First-principles data

PET-OMAD-S (machine-learned potential) predicts that Hg3MgS2Te2 (space group P3m1) has an elastic constant C44 of 12.54 GPa, a Poisson's ratio (Hill average) of 0.368, a longitudinal speed of sound in a polycrystal of 3.096 km/s, a transverse speed of sound in a polycrystal of 1.413 km/s and an elastic Debye temperature of 154.3 K.
MACE-MPA-0 (machine-learned potential) gives Li2CdMn3O8 (space group R-3m) an elastic constant C44 of 24.75 GPa.
MACE-MPA-0 (machine-learned potential) gives hafnium titanium aluminum nitride (HfTi4Al2N7) (space group R3m) an elastic constant C44 of 138.8 GPa.
PET-MAD-S 1.6 (machine-learned potential) predicts that BrClTl2 (space group P4/mmm) has an elastic constant C44 of 6.48 GPa, a Poisson's ratio (Hill average) of 0.325, a longitudinal speed of sound in a polycrystal of 2.179 km/s, a transverse speed of sound in a polycrystal of 1.109 km/s and an elastic Debye temperature of 118.7 K.
PET-MAD-S 1.6 (machine-learned potential) gives mercury strontium nitride (HgSrN) (space group P4_2/mmc) an elastic constant C44 of 17.07 GPa, a Poisson's ratio (Hill average) of 0.299, a longitudinal speed of sound in a polycrystal of 3.465 km/s, a transverse speed of sound in a polycrystal of 1.856 km/s and an elastic Debye temperature of 222.0 K.
PBEsol+D3(BJ) predicts that rhombohedral CsGeI3 (remark: doubtful: this method may have relaxed the cell to another structure than the given one) has an elastic constant C44 of 20.64 GPa, a Poisson's ratio (Hill average) of 0.246, a longitudinal speed of sound in a polycrystal of 2.970 km/s, a transverse speed of sound in a polycrystal of 1.725 km/s and an elastic Debye temperature of 169.8 K.
PET-OMat-S (machine-learned potential) predicts that NbCrN2 (space group P3m1) has an elastic constant C44 of 31.84 GPa.
PET-MAD-S 1.6 (machine-learned potential) gives C8Si7Sn (space group R3m) an elastic constant C44 of 131.5 GPa.
SevenNet-l3i5 (machine-learned potential) gives the Zr-Al-In-Sn compound Zr10AlIn6Sn (space group P-31m) an elastic constant C44 of 16.57 GPa, a Poisson's ratio (Hill average) of 0.372, a longitudinal speed of sound in a polycrystal of 4.284 km/s, a transverse speed of sound in a polycrystal of 1.935 km/s and an elastic Debye temperature of 230.6 K.
PET-OMat-S (machine-learned potential) gives the Ni-Cu-Al compound NiCu4Al2 (space group R3m) an elastic constant C44 of 46.53 GPa, a Poisson's ratio (Hill average) of 0.344, a longitudinal speed of sound in a polycrystal of 5.184 km/s, a transverse speed of sound in a polycrystal of 2.529 km/s and an elastic Debye temperature of 363.7 K.
DFT-PBEsol predicts that Nb has an elastic constant C44 of 18.49 GPa. In experiments on it, the C44 is 28.7 GPa (single crystal, 300 K).
SevenNet-0 (machine-learned potential) predicts that scandium indium gallium oxide (ScInGa2O6) (space group R3) has an elastic constant C44 of 63.50 GPa, a Poisson's ratio (Hill average) of 0.335, a longitudinal speed of sound in a polycrystal of 6.775 km/s, a transverse speed of sound in a polycrystal of 3.371 km/s and an elastic Debye temperature of 502.1 K.
vdW-DF-C09 predicts that Al has an elastic constant C44 of 37.72 GPa. Measurements on it find a C44 of 28.5 GPa (single crystal, 293 K, ultrasonic).
MACE-MPA-0 (machine-learned potential) gives TiNiGe (space group P4/nmm) an elastic constant C44 of 55.25 GPa, a Poisson's ratio (Hill average) of 0.339, a longitudinal speed of sound in a polycrystal of 5.540 km/s, a transverse speed of sound in a polycrystal of 2.734 km/s and an elastic Debye temperature of 377.7 K.
Stillinger-Weber (force field) predicts that Cd4S2SeTe (space group P3m1) has an elastic constant C44 of 29.03 GPa, a Poisson's ratio (Hill average) of 0.259, a longitudinal speed of sound in a polycrystal of 4.159 km/s, a transverse speed of sound in a polycrystal of 2.370 km/s and an elastic Debye temperature of 259.5 K.
PET-OMAD-S (machine-learned potential) predicts that CHfMo2N2 (space group P3m1) has an elastic constant C44 of 96.28 GPa.
SevenNet-l3i5 (machine-learned potential) gives silver gallium aluminum oxide (Ag2GaAlO4) (space group P-3m1) an elastic constant C44 of 15.85 GPa and a Poisson's ratio (Hill average) of 0.350.
rigid-ion Morse (force field) gives magnesium zinc oxide (Mg2Zn3O5) (space group I-4m2) an elastic constant C44 of 63.59 GPa, a Poisson's ratio (Hill average) of 0.385, a longitudinal speed of sound in a polycrystal of 6.366 km/s, a transverse speed of sound in a polycrystal of 2.756 km/s and an elastic Debye temperature of 406.6 K.
PET-OMAD-S (machine-learned potential) predicts that CGe3 (space group P3m1) has an elastic constant C44 of 2.17 GPa.
SevenNet-0 (machine-learned potential) predicts that gallium vanadium arsenide (Ga3V3As8) (space group P-6) has an elastic constant C44 of 10.79 GPa.
MACE-MPA-0+D3(BJ) (machine-learned potential) predicts that cesium lanthanum gold oxide (CsLaAu4O8) (space group I-4) has an elastic constant C44 of 36.58 GPa, a Poisson's ratio (Hill average) of 0.350, a longitudinal speed of sound in a polycrystal of 3.936 km/s, a transverse speed of sound in a polycrystal of 1.892 km/s and an elastic Debye temperature of 255.9 K.
MACE-MPA-0 (machine-learned potential) predicts that PbSSeSn (space group R3m) has an elastic constant C44 of 27.40 GPa, a Poisson's ratio (Hill average) of 0.313, a longitudinal speed of sound in a polycrystal of 3.276 km/s, a transverse speed of sound in a polycrystal of 1.709 km/s and an elastic Debye temperature of 188.3 K.
SevenNet-0 (machine-learned potential) predicts that molybdenum manganese iron boride (Mo4MnFeB4) (space group P4/m) has an elastic constant C44 of 106.6 GPa.
SevenNet-0 (machine-learned potential) predicts that scandium oxide (Sc2O3) (space group R-3) has an elastic constant C44 of 59.96 GPa, a Poisson's ratio (Hill average) of 0.273, a longitudinal speed of sound in a polycrystal of 8.032 km/s, a transverse speed of sound in a polycrystal of 4.492 km/s and an elastic Debye temperature of 640.0 K. Experiment gives Sc2O3 (Ia-3) a Poisson's ratio of 0.288 (polycrystal, 99.8% dense, ultrasonic pulse-echo), a longitudinal speed of sound of 8.8 km/s (at room temperature, by ultrasonic pulse-echo, on a polycrystal) and a transverse speed of sound of 4.8 km/s (at room temperature, by ultrasonic pulse-echo, on a polycrystal).
GFN1-xTB (tight binding) predicts that niobium ruthenium oxide (NbRu3O8) (space group R-3) has an elastic constant C44 of 44.09 GPa.
MACE-MPA-0 (machine-learned potential) predicts that B2InN2P (space group P3m1) (remark: doubtful: it relaxed to a cell whose proportions differ from the given one's by over 8%) has an elastic constant C44 of 64.07 GPa, a Poisson's ratio (Hill average) of 0.351, a longitudinal speed of sound in a polycrystal of 7.228 km/s, a transverse speed of sound in a polycrystal of 3.466 km/s and an elastic Debye temperature of 527.1 K.
DFT (LDA) gives rocksalt HfN an elastic constant C44 of 127.1 GPa, a Poisson's ratio (Hill average) of 0.259, a longitudinal speed of sound in a polycrystal of 6.167 km/s, a transverse speed of sound in a polycrystal of 3.515 km/s and an elastic Debye temperature of 521.0 K. Experimentally, HfN (Fm-3m) has a C44 of 150 GPa (rock salt), a Poisson's ratio of 0.25 (cubic) and a Debye temperature of 421 K (B1, calorimetric, computed per mole of metal atoms only, low-temperature specific heat).
EAM (force field) gives the Ag-Co compound Ag2Co3 (space group R-3m) an elastic constant C44 of 44.36 GPa, a Poisson's ratio (Hill average) of 0.348, a longitudinal speed of sound in a polycrystal of 4.707 km/s, a transverse speed of sound in a polycrystal of 2.271 km/s and an elastic Debye temperature of 317.6 K.
MACE-MPA-0 (machine-learned potential) predicts that Ta3SnTe6 (space group P63/mcm) has an elastic constant C44 of 16.69 GPa, a Poisson's ratio (Hill average) of 0.239, a longitudinal speed of sound in a polycrystal of 2.808 km/s, a transverse speed of sound in a polycrystal of 1.645 km/s and an elastic Debye temperature of 175.4 K.
DFT-PBE predicts that beta′-AgZn has an elastic constant C44 of 52.68 GPa and a Poisson's ratio (Hill average) of 0.391. Measurements on it find a C44 of 54.8 GPa (ultrasonic pulse-echo data of Matsuo 1980).
MACE-MPA-0 (machine-learned potential) gives the Co-Cu-Al compound CoCuAl2 (space group P4/mmm) an elastic constant C44 of 105.6 GPa, a Poisson's ratio (Hill average) of 0.307, a longitudinal speed of sound in a polycrystal of 6.558 km/s, a transverse speed of sound in a polycrystal of 3.462 km/s and an elastic Debye temperature of 499.4 K.
GFN1-xTB (tight binding) gives the Au-Cu compound AuCu6 (space group R-3m) an elastic constant C44 of 16.77 GPa, a Poisson's ratio (Hill average) of 0.402, a longitudinal speed of sound in a polycrystal of 3.304 km/s, a transverse speed of sound in a polycrystal of 1.337 km/s and an elastic Debye temperature of 183.1 K.